First-principles data

1. α-molybdenum ditelluride, -0.75% biaxial strain in the (0001) plane: rev-vdW-DF2 (remark: doubtful) hole effective mass m_h* harmonically averaged over directions 0.745 m_e
2. Si4Ge3C (#215), -1.5% biaxial strain in the (001) plane: r2SCAN volumetric mass density 4.023 g/cm3, nearest-neighbor distance averaged over all atoms 2.137 Å, minimum first-shell distance around C 2.010 Å, distance from carbon to the furthest atom in its first coordination sphere 2.010 Å, strain along the (001) plane normal 1.049 %
3. HfZr2TiO8 (#21), -2% biaxial strain in the (001) plane: PET-OMat-S (machine-learned potential) atomic volume 13.5 Å³/atom
4. cubic strontium titanium oxide, at 12 GPa: PBEsol softest optical mode frequency at q = 0 (negative if unstable) 115.2 1/cm, one-third of the trace of the high-frequency dielectric tensor 6.216, long-wavelength refractive index n_∞ averaged over polarisation directions 2.493, n_e − n_o 0.000; vs experiment: SrTiO3 (cubic perovskite, Pm-3m) at ambient pressure: electronic permittivity 5.1 (single crystal, ellipsometry); SrTiO3 (cubic, Pm-3m) at ambient pressure: refractive index 2.41 (mean index); SrTiO3 (phase not stated) at ambient pressure: size of the birefringence 0.0024 (single crystal, fully 18O-substituted, approximate low-temperature maximum, under 1.40 kV/cm along [110], rotating analyzer)
5. GeSbSe (#52), +1.5% biaxial strain in the (001) plane: HSE06@PBE calculated lowest direct bandgap 1.167 eV
6. PbGeSi4N8 (#160): PET-OMAD-S (machine-learned potential) atomic volume 9.7 Å³/atom
7. rock salt sodium iodide, at 4 GPa: PBEsol calculated lowest direct bandgap 4.012 eV; vs experiment: NaI (Fm-3m) at ambient pressure: band gap 5.86 eV
8. Lu3Sc5Se (#189): r2SCAN volumetric mass density 6.177 g/cm3, nearest-neighbor distance averaged over all atoms 3.017 Å, lattice parameter along the a axis 8.455 Å, lattice parameter c 3.598 Å, average nearest-neighbor distance at the 11-coordinate Se site 3.113 Å
9. SiGe (Pmma), +1.2% biaxial strain in the (100) plane: PBE calculated band gap 0.19 eV; vs experiment: Si0.5Ge0.5 (alloy, amorphous): optical gap 1.43 eV (film, hydrogenated a-Si,Ge:H, about 50 at.% Ge, magnetron sputtered, Tauc plot)
10. paraelectric LiNbO3 (R-3c), at 6 GPa: PBEsol lattice parameter along the a axis 5.122 Å, lattice parameter c 13.49 Å, volumetric mass density 4.808 g/cm3, nearest-neighbor distance averaged over all atoms 1.923 Å, minimum first-shell distance around Li 1.912 Å, distance from lithium to the furthest atom in its first coordination sphere 1.912 Å; vs experiment: LiNbO3 (R-3c) at ambient pressure: a = 5.138, c = 13.499 Å (diffraction); LiNbO3 (R3c) at ambient pressure: density 4.7 g/cm³ (single crystal, Li-deficient)
11. TbAs (terbium arsenide) (#225), -0.5% uniaxial strain along [110]: PBEsol magnetic moment per atom 2.99 Bohr magnetons per atom
12. ScSbSeTe2, sheet, on the lattice of AsSbSeTe2: HSE06 ionization energy 5.54 eV